Computed values

Within LDA, BiScSe₃ (space group P2₁/m, No. 11) is found to have an average volume per atom of 26.0 Å³ per atom.
H₂Na₂S (space group C2/c, No. 15) was studied in WC, where its average volume per atom equals 14.4 Å³ per atom.
Ga₂SSe₂ (space group Cm, No. 8) was studied in PBEsol, where its average volume per atom equals 23.3 Å³ per atom.
Within LDA, AsTe (space group I4/mmm, No. 139) is found to have an average volume per atom of 26.3 Å³ per atom.
Within M06-SX, Cd5MgS4Te2 (space group P3m1) is found to have an average volume per atom of 27.8 Å³ per atom.
geikielite (magnesium titanate) (-1.5% axial strain in the [0001] direction) was studied in vdW-DF-cx, where its average volume per atom equals 10.3 Å³ per atom. In experiments on unstrained MgTiO3 (R-3), the volume is 10.25 Å³/atom (diffraction).
BaAuZn2 (space group R-3m) was studied in PBEsol, where its average volume per atom equals 24.2 Å³ per atom.
NaPS (space group P2₁/m, No. 11) was studied in SevenNet-0 (machine-learned potential), where its average volume per atom equals 23.2 Å³ per atom.
Within r2SCAN, As₄BeMgSn₂ (space group I-4, No. 82) is found to have an average volume per atom of 24.8 Å³ per atom.
Within SevenNet-0 (machine-learned potential), ordered Cd₀.₂₅Mg₀.₇₅S₀.₇₅Se₀.₂₅ (space group R3m, No. 160) is found to have an average volume per atom of 24.8 Å³ per atom.
ordered HgSe₀.₈Te₀.₂ (space group R3m, No. 160) (+1.2% axial strain in the [0001] direction) was studied in r2SCAN, where its average volume per atom equals 30.8 Å³ per atom.
NiSi₄Zr (space group R-3m, No. 166) was studied in LDA, where its average volume per atom equals 15.1 Å³ per atom.
Within PBEsol, Hf₂MoSb (space group P4/mmm, No. 123) is found to have an average volume per atom of 19.3 Å³ per atom.
Within LDA, MoS₄Sn (space group R3m, No. 160) is found to have an average volume per atom of 18.8 Å³ per atom.
Au₆GaNb (space group P4/mmm, No. 123) was studied in MACE-MPA-0 (machine-learned potential), where its average volume per atom equals 17.8 Å³ per atom.
Within r2SCAN, FeSn2 (space group I4/mcm) (remark: not the ground state) is found to have an average volume per atom of 19.3 Å³ per atom. In the lab, FeSn2 (I4/mcm) shows a volume of 18.92 Å³/atom (295 K, diffraction).
Within PBEsol, NaIrTe2 (space group P-3m1) is found to have an average volume per atom of 24.8 Å³ per atom.
BaSbZn₂ (space group P4mm, No. 99) was studied in PET-OMat-S (machine-learned potential), where its average volume per atom equals 29.7 Å³ per atom.
VWN (space group Imma) was studied in r2SCAN+SOC, where its average volume per atom equals 11.2 Å³ per atom.
PtNO2F6 (space group Cmmm) (at 3 GPa) was studied in optPBE-vdW, where its average volume per atom equals 12.1 Å³ per atom.
Within HSEsol, Ag2CdPbO4 (space group I-42m) is found to have an average volume per atom of 16.6 Å³ per atom.
Within r2SCAN+rVV10, AgAlNi₂O₄ (space group I-42m, No. 121) ((110) in-plane biaxial strain of +2.4%) is found to have an average volume per atom of 11.6 Å³ per atom.
Within PET-OMAD-S (machine-learned potential), monoclinic hafnium oxide (P = 6 GPa) is found to have an average volume per atom of 10.9 Å³ per atom. Measurements on HfO2 (P21/c) at ambient pressure find a volume of 11.53 Å³/atom (diffraction).
Within rVV10, MoSSe₃Sn (space group P3m1, No. 156) is found to have an average volume per atom of 23.1 Å³ per atom.
Within HSE06+D3(BJ), Hf₂S₂Se₄Sn (space group P3m1, No. 156) ((0001) in-plane biaxial strain of -1.5%) is found to have an average volume per atom of 22.4 Å³ per atom.
Within HSE06+D3(BJ), Ga4Te3Se (space group P3m1) (at 4.5 GPa) is found to have an average volume per atom of 24.9 Å³ per atom.
Se₃TeTiW (space group P3m1, No. 156) ((0001) in-plane biaxial strain of -1.5%) was studied in rVV10, where its average volume per atom equals 22.7 Å³ per atom.
CsCu₃Se₂ (space group P-3m1, No. 164) was studied in r2SCAN, where its average volume per atom equals 29.7 Å³ per atom.
Within HSE06, Fe₂MoNiTa₂ (space group C2/m, No. 12) (remark: doubtful) is found to have an average volume per atom of 14.7 Å³ per atom.
Al₂B₃N₃P₂ (space group R3m, No. 160) was studied in HISS, where its average volume per atom equals 10.0 Å³ per atom.
Within r2SCAN+D3(BJ)-ATM, AuCs₅I₄ (space group I4/mmm, No. 139) is found to have an average volume per atom of 55.8 Å³ per atom.
Within vdW-DF-cx, Nb3CuAg (space group I4mm) is found to have an average volume per atom of 16.4 Å³ per atom.